Simulation summary

Compound, Space group, System, experiment, Method, Remark, Computed bandgap energy [eV]
Tl2ZrF6, "P-3m1, trigonal", at 7.5 GPa, -, HSE06, -, 5.66
Sn6S2Se3Te, C2/m, on the lattice of Pb6S2Se3Te, -, HISS+SOC, -, 0.00
V2MoO8, "Cmm2, orthorhombic", -, -, LAK, -, 1.40
SrHfCu4Al2, "P-6m2, hexagonal", keeping the CaHfCu4Al2 lattice, -, r²SCAN+SOC, -, 0.00
4H-ZnS, -, shear strain of +2.25% between the [1-100] and [11-20] directions, "unstrained ZnS (4H, P63mc): band gap = 3.85 eV", B3PW91, -, 3.67
ordered NaLaSe1.5S0.5, "Cm, monoclinic", -, -, HSE06, -, 2.99
AuInI4, I-4, -, -, HSE06, -, 2.62
TaW, P21/m, -, -, HSE06, -, 0.00
ordered Sr0.75Ca0.25Br2, "I4/mmm, tetragonal", "+3% [001] uniaxial strain, lateral dimensions fixed", -, GW (G₀W₀@r²SCAN), -, 6.05
TiSnS3Se, "C2/m, monoclinic", -, -, rSCAN, -, 0.00
YZrAg2, "Amm2, orthorhombic", -, -, HISS, -, 0.00
ordered Ta0.5Nb0.5Co3Al2, "I4/mmm, tetragonal", (001) plane strained biaxially by -1.5%, -, LDA, -, 0.00
Ga2AlP2Bi, "I-4m2, tetragonal", -, -, mBJ, -, 0.57
ordered PbS0.2Se0.4Te0.4, "R-3m, rhombohedral", -, -, HSE06, -, 0.87
SnPb4Se4Te, R3m, -, "SnPb4Se4Te (alloy, Fm-3m): band gap = 0.14 eV (300 K, handbook value)", rVV10, -, 0.30
CaCdAsH, P63mc, on the lattice of CaCdPH, -, HSE06, -, 1.73
YScIn2N4, "P4mm, tetragonal", "+2% (001) biaxial strain, out-of-plane dimension fixed", -, LDA, -, 0.52
LaRhPoO6, "P312, trigonal", -, -, HSE06, -, 2.13
MoMn2Al, "Fm-3m, cubic", (001) plane strained biaxially by -3%, -, LAK, doubtful, 0.00
ZnGeO3, Amm2, -, -, evGW0@r²SCAN, -, 4.46
NaBiSTe, R3m, -, -, DSH, -, 2.10
InAgSn8, "C222, orthorhombic", keeping the AgAuSn8 lattice, -, PBEsol, -, 0.00
ZrNi4Zn, "F-43m, cubic", -, -, MS-B86bl, -, 0.00
Ga5N3As2, R3m, at 2.5 GPa, -, PBEsol, -, 0.00
ordered In0.6Ga0.4P0.8Sb0.2, "Cm, monoclinic", shear strain of +2.25% between the [100] and [010] directions, -, r²SCANh, -, 1.33
TiPtHg, P4/nmm, -, -, SG4, -, 0.00
LiAuMoSe4, "I-4, tetragonal", -, -, HSE06, -, 0.32
Cu5Ag, P2/m, -, -, optB86b-vdW, -, 0.00
AlSb, "F-43m, cubic", (110) plane strained biaxially by +0.75%, unstrained AlSb (F-43m): band gap = 1.6 eV, TASK, -, 2.05
FrCu3S2, "P-3m1, trigonal", -, -, HSE06, -, 2.76
BaSrTeBr2, "P2/m, monoclinic", -, -, r²SCAN0, -, 4.35
ordered CdS0.5Se0.5, "R3m, rhombohedral", (0001) plane strained biaxially by -3%, -, HSE06, -, 1.55